Computed values

Ni3GeSe4 [I-42m], (100)-oriented surface, film 8.1 angstroms in thickness by GGA-PBEsol => γ_surf 0.64 J m⁻²
HgNO3I [Pnma], neutral Li interstitial (Li(i)), simulation box of 48 atoms by r2SCAN+D3(BJ) => maximum change in position of a host atom 1.167 Å
intermetallic YGa3 [Pm-3m] by GGA-PBEsol => heat of formation -0.60 eV atom⁻¹
yttrium scandium indium selenide (YSc2In3Se6) [C2/m], Zn atom occupying an In lattice site (ZnIn) (site 1 of 2), 1 in every 9 substituted by HSE => calculated largest energy gap near the Fermi level 0.613 eV, calculated energy separation between the highest filled and lowest empty states 0.000 eV
intermetallic Y3Ru2Au [P4/mmm], (110)-oriented surface, film 7.2 angstroms in thickness by HISS => density of states N(E) averaged over approximately E_F ± 0.2 eV 0.723 states/eV per atom
Ti6Ga2C [Fm-3m], (111) surface, 18.7 Å film by AM05 => total magnetic moment per atom 0.18 μB per atom
Pb4SnS4Se [Cm], neutral F interstitial (F(i)), 30-atom supercell, elemental reference states by DFT-LDA (remark: doubtful: it includes the strain energy of another functional's geometry) => formation energy -2.35 eV
intermetallic Ti2MoCu [Fm-3m], (110)-oriented surface, film 4.3 angstroms in thickness by HSE (remark: doubtful: it includes the strain energy of another functional's geometry) => γ_surf 2.13 J m⁻²
intermetallic CrRh2, (10-10)-oriented slab, approximately 12 Å thick, with Pd on the outermost Rh sites by r²SCAN => density of states N(E) averaged over approximately E_F ± 0.2 eV 1.011 states/eV per atom, electron spin polarization in an energy window around E_F 49.19 %, maximum local spin moment 3.452 μB
intermetallic Mo3Co5 [Cmmm] by HSE => calculated E_gap 0.00 eV
iridium antimonide (IrSb2) [P2_1/c], (010)-oriented surface, film 9.8 angstroms in thickness by r²SCAN => WF 4.80 eV
Sr2Mg2SiGe [P4mm], neutral Mg vacancy, 24-atom cell by r2SCAN+SOC => density of states N(E) averaged over approximately E_F ± 0.4 eV 0.325 states/eV per atom
Sr2Pd4GeAs3 [P-4m2], neutral As vacancy (VAs) (4-fold site), 30-atom supercell, elemental reference states by r²SCAN => formation energy 1.34 eV
strontium magnesium phosphide (SrMg2P2) [P-3m1], (11-20)-oriented surface, film 12.8 angstroms in thickness by mBEEF => calculated E_gap 2.28 eV
Ga2Al3P5 [Cm] by GGA-PBEsol => heat of formation -0.50 eV atom⁻¹
lanthanum gold arsenide (LaAuAs), (11-20)-oriented slab, thickness ≈ 9 Å, indices referred to the ordered cell, Cu substituted for the outermost Au by r²SCAN => WF 3.41 eV
ScBiSb2Se6, neutral Se vacancy (VSe) (site 6 of 6) in a sheet, simulation box of 20 atoms by r²SCAN (remark: doubtful) => IP 5.08 eV
titanium platinum nickel silicide (Ti3Pt2NiSi3) [P3m1] by HISS => calculated largest energy gap near the Fermi level 1.397 eV, calculated energy separation between the highest filled and lowest empty states 1.397 eV
Al6P3As2Sb [Pm], Si atom occupying an Al lattice site (SiAl) (site 6 of 6), 1 in every 12 substituted by r2SCAN+rVV10 => calculated largest energy gap near the Fermi level 0.818 eV, calculated energy separation between the highest filled and lowest empty states 0.000 eV
Sr2B2S5 [P1] by HSE => calculated largest energy gap near the Fermi level 3.728 eV, calculated energy separation between the highest filled and lowest empty states 3.728 eV
intermetallic MgHfZn2 [P4/mmm] by GGA-PBEsol => volume 17.0 Å3/atom
intermetallic Sr2Pt2Al3 [C2/m] by PET-MAD-S 1.6 (machine-learned potential) => VRH shear modulus G 39.78 GPa, E_Hill 100.2 GPa, Poisson's ratio (Voigt–Reuss–Hill average) 0.260, longitudinal sound velocity v_l (polycrystalline) 4.225 km s⁻¹, transverse acoustic velocity v_T in polycrystalline form 2.407 km s⁻¹, Debye temperature from elastic wave velocities 282.8 K
intermetallic SrMgAu5 [I-4m2], (100)-oriented surface, film 14.3 angstroms in thickness by HSE12 => WF 4.30 eV
CuAlSSe [Cc], (010) surface, 3.8 Å film by GGA-PBEsol => calculated E_gap 2.53 eV
intermetallic PtNi2Cu5 [I4/mmm], (100)-oriented surface, film 9.0 angstroms in thickness by GGA-PBEsol (remark: doubtful) => density of states N(E) averaged over approximately E_F ± 0.2 eV 1.105 states/eV per atom
thorium phosphide (Th3P4) [I-43d], Se atom occupying a P lattice site (SeP), 1 in every 16 substituted by mTASK => calculated largest energy gap near the Fermi level 0.829 eV, calculated energy separation between the highest filled and lowest empty states 0.000 eV [experimental value: undoped Th3P4 (I-43d): band gap 0.44 eV (experimental value quoted from Schoenes et al.)]
titanium telluride (TiTe5) [Cmcm], 2D form, thickness of 2 layers by rVV10 => cleavage energy 0.36 J m⁻²
ordered CaTe0.75Se0.25 [Pm-3m], neutral Te vacancy (VTe), 32-atom supercell, elemental reference states by PET-MAD-S 1.6+D3(BJ) (machine-learned potential) => formation energy 4.62 eV
potassium hafnium hydride (K2HfH6) [P-62m], (10-10)-oriented surface, film 5.4 angstroms in thickness by HSE => IP 4.27 eV
Ta3TeI7 [P6_3mc], 2D form, thickness of 2 layers by optB88-vdW (remark: doubtful: the gap is so narrow that the bands may be crossed or inverted) => calculated E_gap 0.10 eV
YSeO3F [P2_1/m], As atom occupying an O lattice site (AsO) (3-fold site), 8.33% As substitution by HSE => calculated largest energy gap near the Fermi level 1.908 eV, calculated energy separation between the highest filled and lowest empty states 1.752 eV, total spin moment per cell 1 μB, maximum local spin moment 0.404 μB
lanthanum yttrium oxide (La4Y2O9) [Cm], neutral La vacancy (VLa) (site 1 of 4), 30-atom supercell, elemental reference states by SCAN+rVV10 (remark: doubtful: it includes the strain energy of another functional's geometry) => formation energy 13.44 eV